crystal  symmetry  case  method  remark  result  measured
HgMnTe2  Cm, monoclinic  with the lattice vectors of CdMnTe2  HSE  -  magnetic moment 0.00 μB per atom  -
Na2BiSbO6  R3, rhombohedral  -1% isotropic strain within the (0001) plane  MACE-MPA-0 (machine-learned potential)  -  strain energy 2.065 meV/atom; direction-averaged in-plane stress σ_ip (positive for tension) -2.381 GPa  -
Ti5V2C2N5  R3m, rhombohedral  +3% isotropic strain within the (0001) plane  r²SCAN  -  volume per atom 9.8 Å^3/atom  -
SiGe  I-4m2  -  MACE-MPA-0 (machine-learned potential)  without LO-TO splitting  maximum zone-center phonon frequency (no LO-TO splitting) 412 1/cm  Si0.5Ge0.5 (diamond-type random alloy, Fd-3m): highest zone-centre phonon = 490 cm⁻¹ (film, 300 K, Raman scattering)
CoCuSn  P63/mmc  -  MACE-MPA-0 (machine-learned potential)  -  volume per atom 14.5 Å^3/atom  -
Bi2AlFeO6  R3, rhombohedral  +3% uniaxial deformation along [0001]  GGA-PBEsol  not the ground state  mean transverse normal strain -0.412 %  -
SnGe2Te3  Cm, monoclinic  -2% isotropic strain within the (100) plane  GGA-PBE  -  volume per atom 29.3 Å^3/atom  -
Li4PbSe2I2  P4/mmm, tetragonal  -  HSE06@PBE  -  calculated E_g^dir 1.422 eV  -
Zr2TiGeO8  Cm  at 20 GPa  GGA-PBEsol  -  calculated band gap 3.45 eV  -
ordered FeS0.25Te0.75  Amm2, orthorhombic  -  LDA  -  formation energy from the elements -0.10 eV per atom  -
Ga3PSb2  I-4m2  -  r²SCAN  -  calculated band gap 0.47 eV  -
MnRuGe2Si2  Cmce  -  GGA-PBE  -  volume per atom 14.8 Å^3/atom  -
Hf2NbTiO8  P-42m  -  GGA-PBE  doubtful: the run may have ended in a false, metastable or unconverged electronic or spin state  magnetic moment 0.00 μB per atom  -
RuPdSi4  R-3m  -0.5% biaxial strain in the (0001) plane  GGA-PBE  -  volume per atom 15.6 Å^3/atom  -
PrFeTl  Pnma, orthorhombic  -  GGA-PBE  -  lattice parameter along the a axis 8.026 angstrom; b lattice parameter 4.879 angstrom; c lattice constant 7.311 angstrom  -
Cd2F3Cl  R3m  at 2 GPa  GGA-PBE  -  volume per atom 16.2 Å^3/atom  -
ordered Sn0.5Ge0.5  Imm2, orthorhombic  +1.2% isotropic strain within the (100) plane  GGA-PBEsol  -  volume per atom 29.0 Å^3/atom  -
ordered Ta0.4Nb0.6N  R-3m, rhombohedral  -  PET-MAD-S 1.6 (machine-learned potential)  -  volume per atom 10.8 Å^3/atom  -
MoTl6  Fm-3m, cubic  -  MACE-MPA-0 (machine-learned potential)  -  bulk modulus B 33 GPa  -
D022 Mn3Ga  -  -  GGA-PBEsol  -  volume per atom 12.1 Å^3/atom  -
SnSi5C6  P3m1, trigonal  +2.4% uniaxial deformation along [0001]  GGA-PBE  -  calculated E_g^dir 1.995 eV  -
Lu8Te  P-62m  -  r²SCAN  -  volume per atom 28.4 Å^3/atom  volume = 28.74 Å³/atom (diffraction)
In4Al2P5As  Pm  -  GGA-PBE  -  calculated density 4.139 g/cm^3; avg. NN distance r_NN 2.476 angstrom; lattice parameter along the a axis 5.829 angstrom; b lattice parameter 4.122 angstrom; c lattice constant 12.41 angstrom; cell angle beta (conventional cell) 90.08 deg  -
PdZnPb8  C222, orthorhombic  -  GGA-PBEsol  doubtful: the k-mesh, or the interpolation on it, may be too coarse  N(E) within ~0.2 eV of E_F 0.520 states/eV per atom  -
SrTiSi2  Pmc21, orthorhombic  at p = 4 GPa  GGA-PBE  -  volume per atom 21.1 Å^3/atom  -
PbSbAsO6  P-31c, trigonal  +2.4% isotropic strain within the (0001) plane  GGA-PBEsol  -  electron effective mass m* 0.38 m_e  -
KEuPd5Cu5  Cmm2, orthorhombic  -  GGA-PBEsol  doubtful  N(E) within ~0.4 eV of E_F 0.741 states/eV per atom; DOS spin polarization near E_F 55.24 %  -
Au9InSn2  P2, monoclinic  +1.2% isotropic strain within the (001) plane  r²SCAN  -  volume per atom 19.0 Å^3/atom  -
PdTe2  -  sheet  r²SCAN  -  VBM depth below vacuum 5.34 eV  -
Nd5Mn14B10  Fmmm  -  GGA-PBE  -  volume per atom 12.5 Å^3/atom  -
Hg2CdSTe2  Imm2, orthorhombic  with the lattice vectors of Hg2ZnSTe2  GGA-PBEsol  -  avg. NN distance r_NN 2.627 angstrom; avg. NN distance at the Cd site (4 neighbors) 2.620 angstrom  -
Fe3Co5  Pmm2, orthorhombic  +1.5% uniaxial deformation along [001]  r²SCAN  -  N(E) within ~0.2 eV of E_F 0.602 states/eV per atom; DOS spin polarization near E_F -56.58 %; highest spin magnetic moment among all atomic sites 3.024 μ_B  -